{"formula": "LaRuSi", "sg": "P4/nmm, No. 129", "xc": "DFT-PBEsol", "ΔE_f [eV atom⁻¹]": -0.8}
{"formula": "TaWRu₄Ag₂", "sg": "C2/m, No. 12", "xc": "DFT (r2SCAN)", "average nearest-neighbor distance at the 12-coordinate Ag site [Å]": 2.763}
{"formula": "Al₄P₂BiSb", "sg": "P-4m2, No. 115", "xc": "PET-OMAD-S (machine-learned potential)", "remark": "without LO-TO splitting", "top zone-centre optical mode [cm^-1]": 393}
{"formula": "Hf₄RhAg", "sg": "P4/mmm, No. 123", "xc": "TM", "electronic density of states near the Fermi level (within about 0.4 eV) [states/eV per atom]": 0.595}
{"formula": "Hf₂C", "sg": "P-3m1, No. 164", "case": "lattice parameters set to Ta₂C values", "xc": "BEEF-vdW", "remark": "without LO-TO splitting", "top zone-centre optical mode [cm^-1]": 637}
{"formula": "FrOsF₆", "sg": "R-3m, No. 166", "xc": "r2SCAN+D3(BJ)-ATM", "ΔE_f [eV atom⁻¹]": -2.4}
{"formula": "HfZr₂CN₂", "sg": "Imm2, No. 44", "xc": "PET-OMAD-S (machine-learned potential)", "G_H [GPa]": 150.6, "VRH Young's modulus [GPa]": 372.2, "Poisson's ratio (Hill)": 0.236, "polycrystalline longitudinal sound velocity [km/s]": 6.852, "polycrystalline transverse sound velocity [km/s]": 4.027, "Debye temperature (elastic) [K]": 581.2}
{"formula": "ZrNi₃B", "sg": "Pm-3m, No. 221", "xc": "DFT-PBEsol", "lowest q = 0 optical phonon frequency ν_opt (minus sign if imaginary) [cm^-1]": -109.9}
{"formula": "LaLuZrGa₂", "sg": "I-4m2, No. 119", "case": "at 4 GPa", "xc": "hybrid DFT (HSE06)", "remark": "without LO-TO splitting", "top zone-centre optical mode [cm^-1]": 230}
{"formula": "Cs₂KAg₃C₆", "sg": "C2/m, No. 12", "xc": "r2SCAN+rVV10", "electron effective mass [m0]": 0.50}
{"formula": "BaPbCu₄O₆", "sg": "C2/m, No. 12", "xc": "DFT (LDA)", "remark": "doubtful: it includes the strain energy of another functional's geometry", "ΔE_f [eV atom⁻¹]": -1.2}
{"formula": "Ti₂SnS₅Te", "sg": "P1, No. 1", "xc": "DFT (LDA)", "electronic density of states near the Fermi level (within about 0.2 eV) [states/eV per atom]": 0.383}
{"formula": "MgZrNi2", "sg": "Fm-3m", "case": "+0.75% shear strain between [001] and [110]", "xc": "PET-MAD-S 1.6 (machine-learned potential)", "strain energy per atom [meV/atom]": 0.119, "shear stress [GPa]": 0.368}
{"formula": "Mg₂ZnCdTe₄", "sg": "Pm, No. 6", "case": "+2.4% (001) biaxial strain, out-of-plane dimension fixed", "xc": "DFT (r2SCAN)", "lowest q = 0 optical phonon frequency ν_opt (minus sign if imaginary) [cm^-1]": 37.88, "mean clamped-ion dielectric constant": 6.141, "isotropically averaged refractive index n(λ → ∞)": 2.478}
{"formula": "Li₃NbS₃Te", "sg": "R3m, No. 160", "xc": "DFT-PBEsol", "calculated minimum direct energy gap [eV]": 2.501}
{"formula": "LiBa₂CuP₂", "sg": "P-6m2, No. 187", "xc": "PET-MAD-S 1.6+D3(BJ) (machine-learned potential)", "ΔE_f [eV atom⁻¹]": -1.0}
{"formula": "BaPdAs₂", "sg": "Cmcm, No. 63", "case": "lattice parameters set to BaPdSb₂ values", "xc": "DFT-PBEsol", "remark": "without LO-TO splitting", "top zone-centre optical mode [cm^-1]": 158}
{"formula": "Mg₂SnGeAs₄", "sg": "I-4, No. 82", "xc": "DFT-PBEsol", "electron effective mass [m0]": 0.06}
{"formula": "SrI₂", "sg": "P-62m, No. 189", "xc": "r2SCAN+D3(BJ)-ATM", "mean clamped-ion dielectric constant": 4.213, "isotropically averaged refractive index n(λ → ∞)": 2.053, "optical anisotropy Δn (n_e − n_o)": -0.021, "expt.": "SrI2 (Pbca): refractive index = 2.05 (at 435 nm, Eu-doped)"}
{"formula": "MgZnHfTiN₄", "sg": "P2/m, No. 10", "case": "under biaxial strain of +2.4% in the (001) plane", "xc": "DFT-PBEsol", "volume per atom [A^3/atom]": 11}
{"formula": "SrInAlTe₄", "sg": "P4/nbm, No. 125", "xc": "DFT-PBEsol", "volume per atom [A^3/atom]": 34}
{"formula": "tetragonal PdO", "sg": "P4₂/mmc, No. 131", "case": "ε = +3% along [001], all other strain components zero", "xc": "OFR2", "strain energy per atom [meV/atom]": 11.16, "uniaxial stress σ (positive in tension) [GPa]": 9.602}
{"formula": "Hf₄C₃O", "sg": "Cmmm, No. 65", "xc": "PET-OMAD-S (machine-learned potential)", "remark": "without LO-TO splitting", "top zone-centre optical mode [cm^-1]": 666}
{"formula": "BAl₄As₄Sb", "sg": "Imm2, No. 44", "xc": "DFT (r2SCAN)", "electron effective mass [m0]": 0.24}
{"formula": "PdRh₃", "sg": "P4/mmm, No. 123", "xc": "DFT (r2SCAN)", "volume per atom [A^3/atom]": 14}
{"formula": "Ca₂Sc₃GaTe₈", "sg": "Pm, No. 6", "xc": "DD-r2SCANH", "calculated minimum direct energy gap [eV]": 1.684}
{"formula": "CsAgSiC", "sg": "Ama2", "xc": "r2SCAN+D3(BJ)", "remark": "doubtful: it relaxed to a cell whose proportions differ from the given one's by over 8%", "ΔE_f [eV atom⁻¹]": 0.7}
{"formula": "MoCdInF₆", "sg": "P312, No. 149", "xc": "hybrid DFT (HSE06)", "volume per atom [A^3/atom]": 19}
{"formula": "Y₂ZnC", "sg": "P6₃/mmc, No. 194", "xc": "HSEsol", "calculated band-gap energy [eV]": 0.0}
{"formula": "CaTi2Se5", "sg": "C2", "xc": "DFT (r2SCAN)", "average distance from the Se site to its first coordination shell [Å]": 2.540}
{"formula": "MoCu4", "sg": "R-3m", "case": "on the lattice of MoPd4", "xc": "DFT-PBEsol", "electronic density of states near the Fermi level (within about 0.2 eV) [states/eV per atom]": 0.581}
{"formula": "Mn₂CoAl", "sg": "F-43m, No. 216", "case": "ε = +1% along [001], all other strain components zero", "xc": "HLE17", "magnetic moment [Bohr magnetons per atom]": 2.1, "expt.": "unstrained Mn2CoAl (F-43m): saturation moment per atom = 0.4825 μB (polycrystal, spontaneous magnetisation from isotherms at 2 K up to 10 T)"}